First-principles data

WNi3 [P6_3/mmc] | MEAM (force field) | mean atomic volume: 12 A^3/atom
Cr6Al2O [P-3m1] | r2SCAN | mean atomic volume: 11 A^3/atom
BaPbAg2Te2F2 [P4mm] | LDA | mean atomic volume: 22 A^3/atom
Hf2TaSnS8 [P3m1] | LDA | mean atomic volume: 20 A^3/atom
scandium monotelluride [P6_3/mmc] | r2SCAN | mean atomic volume: 25 A^3/atom [expt.: volume 24.71 Å³/atom (293 K, diffraction)]
Ba2In [P-62m] | HSE12 | mean atomic volume: 47 A^3/atom
C2N2S [Cmce] | HSE06+D3 | mean atomic volume: 20 A^3/atom [expt.: C2N2S (Pbca): volume 18.88 Å³/atom (diffraction)]
La6GePb2 [Amm2] | PBEsol | mean atomic volume: 31 A^3/atom
TiW6Al [P4/mmm] | PBEsol | mean atomic volume: 16 A^3/atom
Zr3Ru3Si2Ge [P-62m], P-62m chemical order, 42% hetero-pairs | PET-OMAD-S (machine-learned potential) | mean atomic volume: 16 A^3/atom
In2GaAlN4 [Amm2], -1% uniaxial strain along [100] | r2SCAN | mean atomic volume: 13 A^3/atom
Zn6Hg2S6TeSe [Imm2], +1.6% biaxial strain parallel to (001) | PBEsol | mean atomic volume: 22 A^3/atom
YScH2ClI3 [P3m1] | MACE-MPA-0+D3(BJ) (machine-learned potential) | mean atomic volume: 23 A^3/atom
Ca3V2O7 [I4/mmm] | r2SCAN | mean atomic volume: 11 A^3/atom
Pd5AuIn4 [P4/mmm], +1% biaxial strain parallel to (100) | r2SCAN | mean atomic volume: 17 A^3/atom
Mg2Pb2S2TeSe [Pm] | LDA | mean atomic volume: 30 A^3/atom
BaSrRhH5 [Imm2] | MS2 | mean atomic volume: 15 A^3/atom
Cu3Ag3Sn2In2 [Pm] | LDA | mean atomic volume: 18 A^3/atom
Al3B5N5As3 [P3m1] | PET-OMAD-S (machine-learned potential) | mean atomic volume: 11 A^3/atom
La2Ni2O5 [C2/c], at 2 GPa | PET-OMat-S (machine-learned potential) | mean atomic volume: 13 A^3/atom
M-carbon (C) [C2/m] | PET-OMat-S (machine-learned potential) | mean atomic volume: 6 A^3/atom [expt.: C (Fd-3m): volume 5.67 Å³/atom (303 K, diffraction)]
Cu2TiSe2Te [Imm2] | r2SCAN | mean atomic volume: 23 A^3/atom
wurtzite cadmium monoxide | PET-OMat-S (machine-learned potential) | mean atomic volume: 17 A^3/atom [expt.: CdO (Fm-3m): volume 12.95 Å³/atom (diffraction)]
ordered Mo3Sn0.5Ge0.5 [P4/mmm] | rMS-RPBEl | mean atomic volume: 16 A^3/atom
CuAu-ordered Ga2PAs [P-4m2], -1% biaxial strain in the (001) plane | r2SCAN+rVV10 | mean atomic volume: 21 A^3/atom
copper(II) cyanamide [P6_3/mmc] | PET-OMat-S (machine-learned potential) | mean atomic volume: 10 A^3/atom [expt.: CuCN2 (Cmcm): volume 10.86 Å³/atom (diffraction)]
Ba2MgBi2 [Cmc21], -2.4% uniaxial strain along [010] | PBEsol | mean atomic volume: 39 A^3/atom
Hf2NiSi2 [C2/m], +1.2% biaxial strain parallel to (001) | r2SCAN | mean atomic volume: 16 A^3/atom
La2NiAl4Ge2 [I4/mmm], -1.2% biaxial strain in the (100) plane | PET-OMat-S (machine-learned potential) | mean atomic volume: 20 A^3/atom
ZrTaTi6 [Amm2] | HSE06 | mean atomic volume: 18 A^3/atom
tetrafluorogermane [I-43m] | LDA | mean atomic volume: 13 A^3/atom [expt.: volume 16.50 Å³/atom (diffraction)]
WReS2Se2 [P-6m2] | LDA | mean atomic volume: 18 A^3/atom